DFT results

* Al$_{6}$PAs$_{3}$Sb$_{2}$ (P3m1): PBE bulk modulus B 74 GPa
* ordered GaSe$_{0.5}$S$_{0.5}$, ultrathin sheet, +1.5% in-plane biaxial strain: MS2 (remark: doubtful) electron affinity (EA) 3.7 eV
* TiTa$_{2}$Ni$_{3}$ (P$\bar{3}$): PBE cell length a 7.365 Å, cell length c 5.406 Å
* Cu$_{2}$PbSnS$_{5}$ (P3m1), 1 GPa: rSCAN density of states within about 0.2 eV of the Fermi energy 0.661 states/eV per atom
* ordered Hf$_{0.4}$Zr$_{0.6}$S$_{2}$, ultrathin sheet: r2SCAN (remark: without LO-TO splitting) top zone-centre optical mode 343 cm-1
* C11b niobium disilicide: PBEsol atomic volume 14 Å³ per atom [measured: NbSi2 (P6222): volume = 14.60 Å³/atom (diffraction)]
* SnSi$_{2}$CGe$_{2}$ (Imm2), +2.4% axial strain along [010] at fixed cross-section: PET-OMAD-S (machine-learned potential) strain energy per atom 5.874 meV/atom, stress along the uniaxial loading direction (positive for tension) 4.094 GPa
* Li$_{3}$BiS$_{3}$ (R3c): LAK calculated E$_{g}$ (direct) 3.290 eV
* ordered Ge$_{0.25}$Si$_{0.75}$O$_{2}$ (C2), +2% isotropic strain within the (001) plane: RPBE harmonic average of the effective mass of holes over crystal directions 2.401 m0
* Ga3PAsSb (P3m1), +1.5% biaxial strain in the (0001) plane: r2SCAN calculated band gap E$_{g}$ 0.0 eV
* KFeBr4 (P4/mmm): r2SCAN magnetization M 0.0 μB/atom
* cubic lead titanate (Pm$\bar{3}$m): LDA atomic volume 12 Å³ per atom [measured: PbTiO3 (P4mm): volume = 12.66 Å³/atom (90 K, diffraction)]
* FeSb2 (Pnnm), -2.25% biaxial strain in the (010) plane: MACE-MPA-0 (machine-learned potential) atomic volume 19 Å³ per atom [measured: unstrained FeSb2 (Pnnm): volume = 20.32 Å³/atom (diffraction)]
* Al$_{5}$NP$_{3}$As (Imm2): r2SCAN formation energy from the elements -0.7 eV/atom
* CSi2N4 (P21/m): GFN1-xTB (tight binding) longitudinal sound velocity v$_{l}$ (polycrystalline) 11.21 km/s, isotropic aggregate V$_{S}$ 5.900 km/s, θ$_{D}$ from the mean sound velocity 932.2 K
* elpasolite cesium sodium lanthanum chloride: PBE cell length a 11.15 Å, ρ$_{calc}$ 3.066 g/cm^3, average nearest-neighbor distance 3.012 Å [measured: a = 10.992 Å (X-ray powder diffraction); Cs2NaLaCl6 (elpasolite, Fm-3m): density = 3.26 g/cm³ (single crystal, Ce-doped)]